DFT results

Bi5SbTe8Se, free-standing 2D crystal by LDA (remark: doubtful) => ionization energy 5.5 eV
Sb8Se6Te3S3, free-standing 2D crystal by PBEsol+D3(BJ) (remark: doubtful) => ionization energy 4.9 eV
CdHgS2 (space group R3m, #160), (11-20) surface, film 4.2 angstroms in thickness by PBE => ionization energy 5.8 eV
Pb4TeSSe2 (space group I4/mmm), (100) surface, 6.2 Å film by PBEsol => ionization energy 4.3 eV
GaAlB2N4 (space group P3m1, #156), (11-20) surface, film 5.8 angstroms in thickness by HSE06@PBE => ionization energy 6.0 eV
CuInSe2 (space group R3m), (11-20) surface, 6.1 Å film by PBEsol => ionization energy 4.9 eV; vs experiment: CuInSe2 (I-42d): ionisation energy = 5.65 eV (single crystal, (011) face, photoelectron spectroscopy)
LiCl (space group P63mc), (10-10) surface, 10.2 Å film by LDA => ionization energy 7.7 eV
In2SeS (space group P-3m1), sheet, 3 layers by HSE06@PBE (remark: doubtful) => ionization energy 6.3 eV
rock-salt rubidium bromide (space group Fm-3m, #225), (110) surface, film 14.5 angstroms in thickness by PBE0@PBE => ionization energy 6.8 eV
Mg3ZnSe4 (space group R-3m), (11-20) surface, 9.6 Å film by PBE+D3(BJ) => ionization energy 4.7 eV
2H-lead iodide, free-standing 2D crystal, N = 2 layers by PBE+D3(BJ) => ionization energy 6.3 eV
gallium(II) sulfide (GaS) (space group P63mc, #186), free-standing 2D crystal, N = 2 layers by PBEsol+D3 => ionization energy 5.8 eV; vs experiment: GaS (P63/mmc): ionisation energy = 6.5 eV
SiGe5 (space group I-4m2, #119), (100) surface, 6.0 Å film with H-terminated surfaces by HSE06@PBE => ionization energy 4.9 eV
zinc-blende aluminum nitride, (110) surface, film 9.3 angstroms in thickness by PBEsol => ionization energy 5.7 eV; vs experiment: AlN (P63mc): ionisation energy = 9.5 eV (air-exposed epitaxial film, unchanged after sputter and anneal, synchrotron ARUPS)
zinc silicon nitride (ZnSiN2) (space group P3m1, #156), (11-20) surface, film 7.6 angstroms in thickness by PBEsol => ionization energy 5.2 eV
cubic boron arsenide, (110) surface, film 13.5 angstroms in thickness by PBE+D3(BJ) => ionization energy 5.1 eV
boron nitride (BN) (space group P-6m2, #187), free-standing 2D crystal, 1 ML by rev-vdW-DF2 => ionization energy 6.0 eV
BeZnSnGeP4 (space group I-4, #82), (100) surface, film 8.1 angstroms in thickness by revPBE => ionization energy 4.7 eV
B1 magnesium oxide, (001) surface, film 6.4 angstroms in thickness by SCAN => ionization energy 5.5 eV; vs experiment: MgO (Fm-3m): ionisation energy = 6.7 eV (MIES)
cadmium oxide (CdO) (space group F-43m, #216), (110) surface, film 5.5 angstroms in thickness by PBEsol => ionization energy 5.6 eV
B4C2SeS, free-standing 2D crystal by HSE06@PBE (remark: doubtful) => ionization energy 4.6 eV
InAlAsSb (space group P3m1), (11-20) surface, 6.5 Å film by LDA => ionization energy 5.2 eV
α-quartz beryllium fluoride (space group P3121, #152), (0001) surface, film 8.8 angstroms in thickness by PBE+D3 => ionization energy 9.7 eV
CsRbCl2 (space group P-3m1, #164), (10-10) surface, film 12.0 angstroms in thickness by HSE06@PBE => ionization energy 7.3 eV